{"compound": "Sn4S5", "space_group": "I4/m", "method": "r2SCAN+rVV10", "main component V_zz of the EFG tensor at Sn [×10²¹ V/m²]": 3.18, "tin electric field gradient (EFG) asymmetry parameter": 0.62}
{"compound": "C6H8O4Zn", "space_group": "P2/c", "method": "r2SCAN+rVV10", "cell volume per atom [Å^3/atom]": 9.0, "measured": "volume = 9.40 Å³/atom (123 K, diffraction)"}
{"compound": "SrCuZnSi2", "space_group": "I-4m2", "method": "r2SCAN meta-GGA", "D(E_F) [per eV per atom]": 0.24}
{"compound": "PuTl4O5", "space_group": "I4/m", "method": "r2SCAN+U", "⟨q_Bader⟩(Tl) [e]": 0.71, "⟨q_Bader⟩(Pu) [e]": 2.64, "⟨q_Bader⟩(O) [e]": -1.09}